Pb<sub>2</sub>SnS<sub>3</sub> (Pmmn, no. 59) by DFT (LDA) => volume per atom 24.7 A^3/atom
ordered Ag<sub>2</sub>GeS<sub>2</sub>Te<sub>0.5</sub>Se<sub>0.5</sub> (Cm, no. 8), -1% equibiaxial strain in (001) by DFT-r2SCAN => a-axis length 7.105 angstrom, lattice constant b 11.85 angstrom, c-axis length 6.872 angstrom, D<sub>calc</sub> 5.236 g/cm^3, average distance from each atom to its closest neighbor 2.352 angstrom, shortest Ag–neighbor distance in the first coordination shell 2.499 angstrom
TiMoGe (Pnma, no. 62), 7.5 GPa by DFT-HSE06 => calculated bandgap 0.00 eV
KTlGe<sub>2</sub>H<sub>6</sub> (Pm, no. 6) by PET-OMat-S (machine-learned potential) => formation enthalpy 0.01 eV per atom
MoP<sub>2</sub> (Cmc2<sub>1</sub>, no. 36), 12 GPa by HISS => calculated bandgap 0.00 eV [experimental value: MoP2 (orthorhombic Cmc21) at ambient pressure: band gap 0 eV (metallic, no gap)]
Nb<sub>2</sub>ZrTaW<sub>4</sub>Si<sub>4</sub> (Amm2, no. 38) by DFT-r2SCAN => D<sub>calc</sub> 11.65 g/cm^3, average distance from each atom to its closest neighbor 2.571 angstrom, a-axis length 8.703 angstrom, lattice constant b 5.053 angstrom, c-axis length 8.466 angstrom, average Nb-site bond length (15 nearest neighbors) 2.984 angstrom
Ag<sub>4</sub>Y<sub>3</sub>SbO<sub>4</sub>S<sub>4</sub> (I4mm, no. 107), fixed Ag<sub>4</sub>Bi<sub>3</sub>SbO<sub>4</sub>S<sub>4</sub> cell by DFT-r2SCAN => average distance from each atom to its closest neighbor 2.454 angstrom, average Y-site bond length (4 nearest neighbors) 2.291 angstrom
C<sub>8</sub>H<sub>8</sub>O<sub>2</sub>Te<sub>2</sub> (P-1, no. 2) by rVV10 => volume per atom 11.5 A^3/atom
Cu2HgSnSSe3 (Cm), -1.5% uniaxial strain along [001], other dimensions held by DFT-r2SCAN => calculated bandgap 0.00 eV
SnW<sub>3</sub>S<sub>3</sub>Se<sub>5</sub> (P3m1, no. 156) by vdW-DF-cx (remark: doubtful: it includes the strain energy of another functional's geometry) => formation enthalpy -0.47 eV per atom
SiN<sub>2</sub> (Pa-3, no. 205), -1.2% axial strain in the [001] direction by DFT-HSE06 => volume per atom 7.1 A^3/atom
CsTcBr<sub>6</sub> (R-3m, no. 166) by PET-MAD-S 1.6 (machine-learned potential) (remark: without LO-TO splitting) => highest optical phonon frequency at Γ 229 cm^-1
Mn<sub>3</sub>Ga<sub>2</sub>Si (Cmmm, no. 65) by DFT-r2SCAN => aggregate compressional wave velocity V<sub>P</sub> 5.667 km/s, S-wave velocity of the polycrystalline material 3.274 km/s, θ<sub>D</sub> from elastic constants 462.0 K
MnAs (Pnma, no. 62) by SevenNet-l3i5 (machine-learned potential) => formation enthalpy -0.30 eV per atom [experimental value: MnAs (P63/mmc): formation enthalpy -56.9 kJ/mol]
Sr<sub>2</sub>Ca<sub>2</sub>Sb<sub>2</sub>Se (I4/mmm, no. 139) by DFT-PBEsol => volume per atom 33.6 A^3/atom
gamma-MnS, 4.5 GPa by DFT-PBEsol (remark: not the ground state) => net spin moment 2.28 μ_B/atom